{"compound": "orthorhombic Pd2Hg", "space_group": "Cmmm", "method": "r2SCAN+rVV10", "volume [Å3/atom]": 16.3}
{"compound": "triclinic Te3O7", "space_group": "P-1", "method": "r2SCAN+rVV10", "volume [Å3/atom]": 15.0}
{"compound": "monoclinic lithium azide (LiN3)", "space_group": "C2/m", "method": "r2SCAN+rVV10", "volume [Å3/atom]": 10.4}
{"compound": "hexagonal CsLuS2", "space_group": "P63/mmc", "method": "HSE", "volume [Å3/atom]": 28.0}
{"compound": "β-caesium chloride", "method": "r²SCAN", "volume [Å3/atom]": 43.0, "expt.": "volume 43.24 Å³/atom (diffraction)"}
{"compound": "tetragonal PbAlF5", "space_group": "P4", "method": "r²SCAN", "volume [Å3/atom]": 14.0}
{"compound": "triclinic MoTe4Br", "space_group": "P-1", "method": "r2SCAN+rVV10", "volume [Å3/atom]": 30.5}
{"compound": "monoclinic S3O8", "space_group": "Cm", "method": "r2SCAN+rVV10", "volume [Å3/atom]": 15.0}
{"compound": "spinel silver orthomolybdate", "method": "r²SCAN", "volume [Å3/atom]": 14.3, "expt.": "volume 14.45 Å³/atom (298 K, diffraction)"}
{"compound": "monoclinic PbLaYO2", "space_group": "C2/m", "method": "r2SCAN+rVV10", "volume [Å3/atom]": 21.9}
{"compound": "antiperovskite Ca3SnO", "space_group": "Pm-3m", "method": "r²SCAN", "volume [Å3/atom]": 22.4, "expt.": "volume 22.59 Å³/atom (diffraction)"}
{"compound": "rock-salt lanthanum monophosphide", "method": "GGA-PBEsol", "volume [Å3/atom]": 26.7, "expt.": "volume 27.34 Å³/atom (diffraction)"}
{"compound": "tetragonal TiCuGa2", "space_group": "P4/mmm", "method": "r2SCAN+rVV10", "volume [Å3/atom]": 14.1}
{"compound": "rhombohedral potassium bismuth disulfide (KBiS2)", "space_group": "R-3m", "method": "r2SCAN+rVV10", "volume [Å3/atom]": 26.8, "expt.": "volume 27.18 Å³/atom (293 K, diffraction)"}
{"compound": "hexagonal CsCuTe", "space_group": "P63/mmc", "method": "r2SCAN+rVV10", "volume [Å3/atom]": 32.8}
{"compound": "tetragonal Na2CaHg", "space_group": "P4mm", "method": "r2SCAN+rVV10", "volume [Å3/atom]": 31.4}
{"compound": "Ca2HgAl2", "space_group": "I4/mmm", "method": "GGA-PBEsol", "volume [Å3/atom]": 25.9}
{"compound": "tetragonal KLi2BAs2", "space_group": "I4/mmm", "method": "r2SCAN+rVV10", "volume [Å3/atom]": 22.0}
{"compound": "cubic dipotassium sodium aluminum hexafluoride (K2NaAlF6)", "space_group": "Fm-3m", "method": "r2SCAN+rVV10", "volume [Å3/atom]": 13.0, "expt.": "volume 13.36 Å³/atom (diffraction)"}
{"compound": "orthorhombic Ba2SnBi2", "space_group": "Immm", "method": "r2SCAN+rVV10", "volume [Å3/atom]": 37.6}
{"compound": "monoclinic NaPbSbS3", "space_group": "Cm", "method": "r2SCAN+rVV10", "volume [Å3/atom]": 24.1}
{"compound": "tetragonal TaSiSb", "space_group": "P4/nmm", "method": "rev-vdW-DF2", "volume [Å3/atom]": 18.3}
{"compound": "tetragonal LaPdSb2", "space_group": "P4/nmm", "method": "r2SCAN+rVV10", "volume [Å3/atom]": 25.6}
{"compound": "monoclinic Tl2LaI5", "space_group": "P21/m", "method": "r2SCAN+rVV10", "volume [Å3/atom]": 39.6}